Computed values

## TaS2, sheet, +2.4% biaxial strain in its plane
r2SCAN results
lowest zone-center optical phonon frequency (negative if imaginary): 209.0 cm⁻¹

## Co$_{4}$SiO$_{7}$ [P6$_{3}$]
PBE+U results
maximum site-projected spin moment: 2.670 μB

## Hf$_{2}$Zr$_{3}$TiN$_{6}$ [Cm], (001) plane strained biaxially by +1.5%, remaining dimensions unchanged
PBEsol results
density of electronic states g(E) within roughly 0.4 eV on either side of the Fermi level: 0.361 states/eV per atom
E$_{strained}$ − E$_{unstrained}$: 9.867 meV atom⁻¹
half-trace of the in-plane stress tensor (compression negative): 9.238 GPa

## Ti [Fm-3m]
PW91 results
C$_{44}$: 58.80 GPa
VRH Poisson's ratio: 0.356
longitudinal wave speed c$_{L}$ in a polycrystal: 5.796 km s⁻¹
speed of sound (shear waves, polycrystal): 2.741 km s⁻¹
Debye temperature from elastic wave velocities: 354.7 K
expt.: Ti (P63/mmc): Poisson's ratio = 0.321 (isotropic), transverse speed of sound = 3.165 km/s (polycrystal, 298 K, ultrasonic), Debye temperature = 420 K (low-temperature value); Ti (phase not stated): longitudinal speed of sound = 6070 m/s (polycrystal, 293 K, isotropic, unbounded solid)

## Al4Se3S [Cm], on the lattice of Ga4Se3S
r2SCAN+rVV10 results
remark: doubtful
CBM effective mass: 0.43 m0

## WCu [P4/mmm], -3% biaxial strain in the (001) plane
PBE results
density of electronic states g(E) within roughly 0.2 eV on either side of the Fermi level: 0.657 states/eV per atom
mean magnitude of the group velocity on the Fermi surface: 5.608 10⁵ m/s

## Ba$_{2}$Fe$_{2}$OS$_{2}$F$_{2}$ [I4/mmm], -3.6% axial strain along [001] at fixed cross-section
PBEsol results
mean nearest-neighbor separation: 2.385 Å
shortest S–X distance (X in the first shell): 2.553 Å
largest S–ligand distance in the first coordination shell: 2.553 Å

## Bi$_{2}$STe$_{2}$, nanosheet
r2SCAN results
remark: doubtful
ionization potential (IP): 6.38 eV

## ZrO2 [P42/nmc]
GW (G0W0@PBE) results
calculated bandgap energy: 5.54 eV
expt.: band gap = 5.8 eV (tetragonal)

## Pb4Te3Se, sheet
HSEsol results
calculated bandgap energy: 1.64 eV

## RuCoAl2 [P4/mmm]
LDA results
formation energy per atom: -0.66 eV per atom

## In2PSb [P3m1]
SCAN results
density of electronic states g(E) within roughly 0.2 eV on either side of the Fermi level: 0.032 states/eV per atom

## GaScN2 [Cm], on the lattice of GaAlN2
PBE results
remark: doubtful
reciprocal of the direction-averaged inverse hole effective mass: 1.736 m0

## Li2TiMoO6 [R3]
SCAN results
reciprocal of the direction-averaged inverse hole effective mass: 2.055 m0

## AgAsO$_{3}$ [C2/c]
r2SCAN results
calculated bandgap energy: 1.12 eV

## Bi$_{3}$SbSe$_{2}$Te$_{4}$, nanosheet, under an in-plane biaxial strain of -0.75%
PBE0@PBE results
remark: doubtful
ionization potential (IP): 6.19 eV